At the optPBE-vdW level, Rh4Ga3Ge [R3] shows a density of states N(E) averaged over approximately E_F ± 0.2 eV of 0.556 states/eV per atom.
According to HSE06+D3, C2ZnN2 [I-42d] (at 8 GPa) has a mean atomic volume of 13.6 Å³/atom.
According to HSEsol, TiAu₄ [I4/m, no. 87] (-1% biaxial strain in the (001) plane) has a calculated band gap of 0.00 eV.
At the SCAN+rVV10 level, D03 Fe₃Al (+2% biaxial strain in the (111) plane) shows a density of states N(E) averaged over approximately E_F ± 0.2 eV of 0.771 states/eV per atom, an average band velocity magnitude at E_F of 3.328 10⁵ m/s, a DOS spin polarization near E_F of -54.28 % and a maximum local spin moment of 2.563 μ_B. As measured, unstrained Fe3Al (D03, Fm-3m) has an ordered moment of 1.46 μB (for Fe, 298 K, A site, neutron diffraction).
At the DFT (LDA) level, C₄H₂₀Al₄Cl₂P₂O₆ [P-1, no. 2] shows a CBM effective mass of 1.56 mₑ.
At the DFT-PBEsol level, Fe3CoMnNi [P4mm] shows a net magnetic moment μ of 1.79 μ_B/atom.
At the MACE-MPA-0 (machine-learned potential) level, InYO₂ [Cccm, no. 66] shows a formation energy of -2.06 eV atom⁻¹.
According to rev-vdW-DF2, Al₄Ge₄Te₃S [Pm, no. 6] has a formation energy of -0.36 eV atom⁻¹.
According to r2SCAN+rVV10, CoPt [Pnma, no. 62] has a mean atomic volume of 13.2 Å³/atom. As measured, CoPt (P4/mmm) has a volume of 13.34 Å³/atom (diffraction).
According to r2SCAN+rVV10, ZrSn3S7Te [P3m1] has a mean atomic volume of 24.2 Å³/atom.
According to HSE06+D3, InSeBr [P63mc] has a mean atomic volume of 29.0 Å³/atom.
At the DFT-PBEsol level, InGa3AlSb5 [Cm] (+1.5% uniaxial strain along [1-100]) shows a mean atomic volume of 30.1 Å³/atom.